First-principles data

| compound | space group | system | theory | remark | result | expt. |
|---|---|---|---|---|---|---|
| orthorhombic HfO₂ | Pmn2₁ | [100]–[010] shear strain: +1.12% | HISS+SOC | - | theoretical VBM–CBM gap 6.28 eV | unstrained HfO2 (amorphous): band gap = 5.7 eV (electron energy loss spectroscopy) |
| Zn2Si | Fm-3m | -1% biaxial strain in the (001) plane | GGA-PBEsol | - | minimum optical phonon frequency ω_min at the Γ point (imaginary modes negative) 135.1 1/cm | - |
| Rb6Au4BrCl | I4/mmm | - | r²SCAN | without LO-TO splitting | highest optical phonon frequency at Γ 113 1/cm | - |
| tetragonal PtPd₂V | P4/mmm | (100) in-plane biaxial strain of -2.4% | SevenNet-l3i5 (machine-learned potential) | without LO-TO splitting | highest optical phonon frequency at Γ 235 1/cm | - |
| monoclinic ZnMg₄S₂TeSe₂ | Cm | - | r2SCAN+D4 | - | harmonic average of the effective mass of holes over crystal directions 0.592 mₑ | - |
| SrAl2O4 | Pnma | - | DD-r2SCANH | - | theoretical minimum direct band gap 7.792 eV | SrAl2O4 (P21): optical gap = 6.5 eV (onset of fundamental absorption in VUV spectra) |
| monoclinic SnZrCa₂N₄ | P2/m | - | MACE-MPA-0 (machine-learned potential) | - | polycrystalline shear modulus in the Voigt-Reuss-Hill approximation 97.54 GPa; Young's modulus (Voigt–Reuss–Hill average) 240.1 GPa; Poisson's ratio ν_H in the Hill approximation 0.231; polycrystalline longitudinal sound velocity 7.231 km s⁻¹; shear sound speed (polycrystalline) 4.277 km s⁻¹; Debye temperature (elastic) 592.8 K | - |
| orthorhombic In₆P₅As | Pmm2 | - | LDA | - | harmonic average of the effective mass of holes over crystal directions 0.075 mₑ | - |
| monoclinic CoFeBa₄O₆ | C2/m | - | CHGNet 0.3.0 (machine-learned potential) | - | polycrystalline shear modulus in the Voigt-Reuss-Hill approximation 25.09 GPa; Young's modulus (Voigt–Reuss–Hill average) 65.90 GPa; max. Γ phonon freq. (computed cell) 401.4 1/cm; alloy formation enthalpy from the Immm parent compounds Ba₂FeO₃ and Ba₂CoO₃ -4.270 meV/atom; Poisson's ratio ν_H in the Hill approximation 0.313; polycrystalline longitudinal sound velocity 3.999 km s⁻¹ | - |
| tetragonal GaAlMn₂LaGe | P4mm | - | GGA-PBEsol | - | theoretical VBM–CBM gap 0.00 eV | - |
| CaLa2In | P4/mmm | - | LDA | doubtful: it includes the strain energy of another functional's geometry | ΔE_f -0.23 eV per atom | - |
| tetragonal Co₈Pd | I4/mmm | - | vdW-DF2 | - | density of states within about 0.2 eV of the Fermi energy 1.163 states/eV per atom; spin polarization around the Fermi energy -75.13 %; largest local magnetic moment (spin contribution) 1.716 Bohr magnetons | - |
| monoclinic Rh₄Ta₃Hf | Cm | (001) in-plane biaxial strain of +1.6% | optB86b-vdW | - | density of states within about 0.2 eV of the Fermi energy 0.822 states/eV per atom | - |
| tetragonal Y₂O₂Te | I4/mmm | - | EV93 | - | theoretical minimum direct band gap 2.488 eV | - |
| rhombohedral Al₅In₂As₅Sb₂ | R3m | - | HISS+SOC | - | theoretical VBM–CBM gap 1.32 eV | - |
| orthorhombic InMo₃ | Cmmm | - | GGA-PBEsol | - | minimum optical phonon frequency ω_min at the Γ point (imaginary modes negative) -50.32 1/cm | - |